Computed values

| Compound | Space group | System | experiment | Method | Calculated band gap Eg [eV] |
|---|---|---|---|---|---|
| hexagonal sodium peroxide (NaO) | P-6m2, hexagonal | - | - | r2SCAN | 2.14 |
| rhombohedral HfHgS2 | R-3m, rhombohedral | - | - | PBEsol | 0.00 |
| pyrite-type GeN2 | - | - | - | SCAN | 2.91 |
| tetragonal NbMo4Pt2Rh | P-4m2, tetragonal | - | - | r2SCAN+SOC | 0.00 |
| tetragonal Zr2SiSb3 | P-4m2, tetragonal | - | - | PBEsol | 0.00 |
| orthorhombic Sc2S2Te | Immm, orthorhombic | +1.5% (100) biaxial strain | - | PBEsol0 | 2.14 |
| CaLa2TiO6 | C2/m | - | - | HSE06 | 4.80 |
| tetragonal K2BaTa2O7 | I4/mmm, tetragonal | in the K2SrTa2O7 lattice | - | HSE03 | 3.24 |
| Cs2Sr2PBi | P4mm | +3% biaxial strain in the (100) plane, other dimensions held | - | HSE12 | 1.48 |
| Ba3As2O8 | R-3m | - | - | AK13 | 5.79 |
| monoclinic HgAl2Se2 | C2/m, monoclinic | - | - | r2SCAN | 1.72 |
| Ba3LaC4 | I4/mmm | - | - | HSE12s+SOC | 0.00 |
| SrIn2P2 | R-3m | - | - | HSE06 | 0.85 |
| monoclinic CsKScBiSe4 | P2/m, monoclinic | - | - | DD-RSH-CAM | 2.53 |
| Ag4H3F | I4/mmm | - | - | r2SCAN | 0.00 |
| tetragonal Sr2Mg2SiGe | P4mm, tetragonal | [110] axis strained uniaxially by -0.75% | - | WC | 0.00 |
| orthorhombic Co2WSi2 | Fmmm, orthorhombic | - | - | AM05 | 0.00 |
| tetragonal WPdNi2Ge2 | P4mm, tetragonal | - | - | SCAN | 0.00 |
| MoN | P63/mmc | -0.5% uniaxial strain along [0001] | unstrained MoN (P63mc): band gap = 0 eV (a metal, no gap) | HSE12s | 0.00 |
| orthorhombic Pt2CuZn | Pmmm, orthorhombic | - | - | HISS+SOC | 0.00 |
| In4Se3S3 | Cm | - | - | r2SCAN+D3(BJ)-ATM | 1.20 |
| tetragonal germanium dioxide | - | +2% biaxial strain parallel to (110), zero out-of-plane strain | unstrained GeO2 (rutile, P42/mnm): band gap = 4.68 eV | PBEsol | 1.02 |
| Sc3Hf2AlRh6 | Immm | -3.6% biaxial strain in the (010) plane, other dimensions held | - | HSE06 | 0.00 |
| tetragonal Ca2Ru2GaSi | P4mm, tetragonal | - | - | OFR2 | 0.00 |
| Li2SnN2 | P-3m1 | - | - | r2SCAN0 | 4.25 |
| orthorhombic SrCaRh4Sn4 | Cmmm, orthorhombic | [001] axis strained uniaxially by +1.5% | - | HSE12s | 0.00 |
| orthorhombic IrCoSi2 | Pmn21, orthorhombic | in the IrPdSi2 lattice | - | HISS | 0.00 |
| orthorhombic thallium oxychloride (TlOCl) | Pmmn, orthorhombic | - | - | HSE06+D3(BJ) | 1.94 |
| monoclinic SrCdC2N4 | P2/m, monoclinic | - | - | HSE06 | 3.39 |
| KAu2PSe4 | I222 | at 3 GPa | - | LDA | 0.52 |
| hexagonal LaRhP | P-6m2, hexagonal | - | LaRhP (I41md): band gap = 0 eV (a metal, no gap) | TPSS | 0.00 |
| W3N | P6322 | - | - | PBEsol | 0.00 |